Calculated properties

formula & symmetry & system & theory & remark & result & lab value \\
\hline
rhombohedral Cu₃Mg₂P & #166 & in the unit cell of Mg₂Cu₃As & HSE06 & - & lowest optical phonon at the zone centre (negative if imaginary) 82.33 cm⁻¹ & - \\
orthorhombic ordered HgSe₀.₇₅S₀.₂₅ & #38 & - & r2SCAN+D3(BJ)-ATM & - & formation energy -0.20 eV/atom & - \\
trigonal WSTe & #164 & +0.8% equibiaxial strain in (0001) & PET-MAD-S 1.6+D3(BJ) (machine-learned potential) & - & volume 21.8 Å³/atom & - \\
tetragonal Al₂Te₅ & #87 & - & PBEsol & - & formation energy -0.29 eV/atom & - \\
CdSnS2 & P4/mmm & - & HSE06 & - & calculated band gap 0.00 eV & - \\
orthorhombic ordered Al₀.₅Ga₀.₅Sb₀.₂₅As₀.₇₅ & #25 & - & PBEsol & - & volume 24.2 Å³/atom & - \\
monoclinic ordered BaS₀.₈Se₀.₂ & #12 & - & PBEsol & - & formation energy -2.14 eV/atom & - \\
monoclinic strontium dialuminate & #15 & +1% uniaxial deformation along [010] & HSE06 & - & calculated band gap 5.48 eV & SrAl4O7 (C2/c): optical gap = 5.11 eV (powder, doped with 15% Dy3+, combustion synthesis, UV absorption) \\
orthorhombic ordered Mg₀.₂₅Cd₀.₇₅As₂ & #21 & - & r²SCAN & - & mean electron effective mass 0.24 m_e & - \\
monoclinic ordered Mg₀.₂₅Cd₀.₂₅Hg₀.₅Te & #8 & - & HSE06 & - & calculated band gap 0.80 eV & - \\
In2O3 & C2/m & - & r²SCAN & without LO-TO splitting & highest zone-center phonon frequency 646 cm-1 & In2O3 (cubic bixbyite, Ia-3): highest zone-centre phonon = 628 cm⁻¹ (powder, 300 K, Raman scattering) \\
cubic Mo₃Sb & #223 & - & r²SCAN & - & density of states within about 0.2 eV of the Fermi level 0.567 states/eV per atom & - \\
rhombohedral AlZnSbTe & #160 & +2% uniaxial deformation along [11̄00] & PBEsol & - & energy relative to the unstrained cell 2.492 meV/atom; uniaxial stress, positive in tension 1.405 GPa & - \\
monoclinic MgLiCsS₂ & #12 & - & PBEsol & without LO-TO splitting & highest zone-center phonon frequency 418 cm-1 & - \\
tetragonal CuPtAg & #129 & in the unit cell of CoPtCu & MACE-MPA-0 (machine-learned potential) & - & lowest optical phonon at the zone centre (negative if imaginary) 76.09 cm⁻¹ & - \\
trigonal Bi₆Ga₅In & #156 & -3% equibiaxial strain in (0001) & r²SCAN & - & calculated band gap 0.00 eV & - \\
hexagonal CuPtBa & #187 & in the unit cell of BaPtZn & r²SCAN & - & density of states within about 0.2 eV of the Fermi level 0.369 states/eV per atom; mean Fermi velocity 6.445 10⁵ m/s; Drude plasma energy (mean over directions) 3.939 eV; Drude plasma energy (in the basal plane) 4.463 eV; Drude plasma energy (along c) 2.593 eV; resistivity times mean free path, ρλ (mean over directions) 20.71 10⁻¹⁶ Ω m² & - \\
monoclinic magnesium metasilicate & #12 & +2.4% equibiaxial strain in (001) & r²SCAN & - & energy relative to the unstrained cell 10.52 meV/atom; mean in-plane stress, positive in tension 7.003 GPa & - \\
LiMg3Ge8 & R-3m & - & AM05 & - & formation energy -0.09 eV/atom & - \\
Zr2MoPd & P4/mmm & - & vdW-DF2 & - & volume 20.0 Å³/atom & - \\
monoclinic ordered ZrS₀.₅SeTe₀.₅ & #6 & uniaxially strained by +2.4% along [001], zero transverse strain & HSE12 & - & calculated smallest direct gap 0.850 eV & - \\
orthorhombic ordered YPd₂Sn₀.₅Si₁.₅ & #38 & - & PBEsol & - & bulk modulus 131 GPa & - \\
orthorhombic In₃BP₃As & #38 & - & OFR2 & - & volume 22.3 Å³/atom & - \\
tetragonal ordered Cd₀.₈Hg₀.₂Se₀.₂Te₀.₈ & #82 & +2.4% uniaxial deformation along [110] & PBEsol & without LO-TO splitting & highest zone-center phonon frequency 172 cm-1 & - \\
orthorhombic Rh₂BaGeAs & #42 & - & BLYP & - & calculated band gap 0.00 eV & - \\
cubic Pt₃Nb & #221 & - & LDA & - & density of states within about 0.2 eV of the Fermi level 1.312 states/eV per atom; mean Fermi velocity 2.622 10⁵ m/s; shear modulus (Hill average) 95.84 GPa; Young's modulus (Hill average) 259.1 GPa; elastic constant C11 400.1 GPa; elastic constant C12 237.8 GPa & - \\
tetragonal niobium subnitride & #136 & - & PBEsol & - & calculated band gap 0.00 eV & Nb2N (hexagonal, P63/mmc): band gap = 0 eV (a metal, no gap) \\
tetragonal Mo₂WNb & #123 & - & r²SCAN & - & density of states within about 0.2 eV of the Fermi level 0.453 states/eV per atom; mean Fermi velocity 7.533 10⁵ m/s; Drude plasma energy (mean over directions) 7.563 eV; Drude plasma energy (in the basal plane) 7.573 eV; Drude plasma energy (along c) 7.544 eV; resistivity times mean free path, ρλ (mean over directions) 8.164 10⁻¹⁶ Ω m² & - \\
triclinic Hf₃STe₃Se₂ & #1 & - & HISS & doubtful & calculated smallest direct gap 1.713 eV & - \\
L12 Mn3Ge & Pm-3m & - & PBEsol & - & formation energy -0.07 eV/atom & - \\
Na3In2GaO6 & P-31m & - & GW (G₀W₀@r2SCAN) & - & calculated band gap 4.12 eV & - \\
orthorhombic AuRhIr₂Ba₂B₄ & #21 & - & r2SCAN+rVV10 & - & formation energy -0.36 eV/atom & - \\